Calculated properties

formula  symmetry  functional  cell volume per atom [Å3/atom]  experimental value
Ge₂Y  #141  DFT (PBEsol)  21.1  -
BiS₃SbSe  #12  r2SCAN+rVV10  25.2  -
nickel(II) chlorate (Ni(ClO₃)₂)  #14  r2SCAN+U  13.1  -
rhombohedral stannous telluride  -  r2SCAN+rVV10  31.9  SnTe (Fm-3m): volume = 31.11 Å³/atom (diffraction)
Cr₃NV  #129  r2SCAN meta-GGA  11.1  -
B₄BaHf₂O₁₂Pb  #167  r2SCAN meta-GGA  12.7  -
LiMgN₆Nb₃Zn  #5  r2SCAN meta-GGA  10.4  -
GeNiO₃  #148  r2SCAN+U+rVV10  9.6  -
AuKPtSb₂Ti  #160  r2SCAN meta-GGA  25.9  -
Bi₂O₄Sr  #166  HSE06+D3  18.7  -
ZnInAl3As4Se  R3m  HSE06 hybrid DFT  24.1  -
ordered Ga₀.₅Al₀.₅Bi  #122  r2SCAN+rVV10  31.7  -
Zn10Ni3O16  C2/m  r2SCAN+U  10.1  -
Ni₄O₉Ta₂  #60  r2SCAN+U  10.6  -
ordered AgBe₃Ga₀.₅Al₀.₅O₅  #164  r2SCAN meta-GGA  8.6  -
CoKNi₂O₆  #15  r2SCAN+U  12.8  -